First-principles data

compound	symmetry	system	functional	result	experimental value
HgS	P63mc	-	SevenNet-l3i5 (machine-learned potential)	volume 27.1 Å³ per atom	HgS (F-43m): volume 25.05 Å³/atom (diffraction)
ThCr2Si2-type LaCo2P2	I4/mmm	spins alternating (001) planes	GGA-PBE	magnetic moment 0.00 μB per atom	LaCo2P2 (I4/mmm): saturation moment per atom 0.16 μB